Calculated properties

Co3Ni3Ge2Si4 (Pm, #6), at 4 GPa by r²SCAN -> longest distance from Si to its first shell of neighbours 2.682 Å, change in volume -2.061 %
TaMoNiAl9 (R3) by EAM (force field) (remark: doubtful: it relaxed to a cell whose proportions differ from the given one's by over 8%) -> volume 16.4 Å³ per atom
MoRu2Co (Cmcm, #63) by MACE-MPA-0 (machine-learned potential) -> bulk modulus 274 GPa
Pb2HgSnSe2S2 (Pm) by PBEsol -> formation energy -0.39 eV per atom
Mg2CuAlS4 (I-42m, #121) by PET-OMat-S (machine-learned potential) -> formation energy -1.11 eV per atom
NaSnBi (P63mc, #186) by r²SCAN -> density 5.827 g/cm³, mean distance to the nearest neighbour 3.099 Å, lattice constant a 4.447 Å, mean distance from the Bi site to its 3 nearest neighbours 2.983 Å
Ta2WVTe8 (P3m1), +1.6% biaxial strain in the (0001) plane by rev-vdW-DF2 -> spin polarisation near the Fermi level -5.54 %, largest spin moment on one atom 0.924 μB, mean in-plane stress, positive in tension 2.005 GPa
Co2N (dicobalt nitride) (Pnnm, #58) by r²SCAN -> formation energy 0.19 eV per atom
AlB4N5 (Imm2, #44) by HSE06 -> onset of strong absorption (10 per μm) 8.467 eV, reflectance at 589 nm 12.03 %, refractive index at 589 nm 2.062, extinction coefficient at 589 nm 0.000, refractive index at 193 nm 2.320, extinction coefficient at 193 nm 0.013
D022 titanium trialuminide (I4/mmm, #139) by EAM (force field) (remark: doubtful: it relaxed to a cell whose proportions differ from the given one's by over 8%) -> bulk modulus 49 GPa; vs experimental value: bulk modulus 105.6 GPa (tI8, polycrystal, average of single-crystal constants)
C5H5FBrN (P21/m), at 6 GPa by DD-r2SCANH -> calculated band gap 4.35 eV
HfFeMg4 (F-43m, #216) by SevenNet-l3i5 (machine-learned potential) (remark: not the ground state; without LO-TO splitting) -> highest zone-center phonon 481 cm⁻¹
Ti3Co4 (I4/mmm, #139) by EAM (force field) -> volume 13.7 Å³ per atom
Co3Pt2Ni3 (R3m) by r²SCAN -> density of states within about 0.2 eV of the Fermi level 0.990 states/eV per atom, spin polarisation near the Fermi level -70.50 %, largest spin moment on one atom 2.042 μB
SrW2O6 (C2/m, #12) by r2SCAN-L -> reflectance at 589 nm 20.85 %, refractive index at 589 nm 2.595, extinction coefficient at 589 nm 0.437, refractive index at 193 nm 1.670, extinction coefficient at 193 nm 0.672
Hf2NiRh (P4/mmm, #123) by PBEsol -> volume 16.1 Å³ per atom
RbLi2BiCl6 (R-3, #148) by PBEsol -> formation energy -1.58 eV per atom
BaFeSeO6 (P312, #149) by mBEEF (remark: doubtful) -> hole mass (harmonic mean over directions) 3.024 m_e
Sc4N2Se3 (C2/m, #12) by r²SCAN -> hole mass (harmonic mean over directions) 0.690 m_e
Ru2B3 (P63/mmc, #194) by r²SCAN -> volume 9.4 Å³ per atom; vs experimental value: volume 9.36 Å³/atom (diffraction)
ZnTiF6 (Fm-3m), at 4 GPa by HSE06 -> calculated band gap 6.69 eV
AlGaN2 (P3m1), -1.2% uniaxial strain along [0001] by GW (G₀W₀@PBE) -> calculated smallest direct gap 4.412 eV
V3Ru2 (P4/mmm, #123), +2% biaxial strain in the (110) plane by r²SCAN -> volume 13.6 Å³ per atom
Ni9BiSb2O3 (P-3m1, #164) by r²SCAN -> density of states within about 0.4 eV of the Fermi level 0.676 states/eV per atom